Calculated properties

Ba3HfZrTiO9 (P3m1, #156), +2% biaxial strain in the (0001) plane | PET-OMat-S+D3(BJ) (machine-learned potential) | volume per atom 14 Å3/atom
ScRu2P2 (I4/mmm, #139) | r²SCAN | length of lattice vector a 3.989 Å | c-axis length 9.223 Å | theoretical density 6.992 g/cm^3 | average nearest-neighbor distance ⟨d_NN⟩ 2.434 Å
AsTaO4 (Pnc2, #30) | r2SCAN+D3(BJ)-ATM (remark: doubtful: it includes the strain energy of another functional's geometry) | enthalpy of formation -2.2 eV atom⁻¹
Na2ThP2 (P-3m1, #164), +3% uniaxial strain along [0001] | GGA-PBEsol (remark: without LO-TO splitting) | highest optical phonon frequency at Γ 259 1/cm
HfTaGaC (P-3m1), -1% biaxial strain in the (11-20) plane | HSE | calculated bandgap 0.0 eV
chalcopyrite CuGaTe2 (I-42d) | PET-OMAD-S (machine-learned potential) | bulk modulus B_0 53 GPa [experiment: bulk modulus 51.5 GPa (from speeds of sound)]
CaSnO2S (P4mm, #99) | DFT-LDA | average electron effective mass 0.15 m0
Li6Cl2I3Br (P1, #1) | PET-OMAD-S (machine-learned potential) | enthalpy of formation -1.5 eV atom⁻¹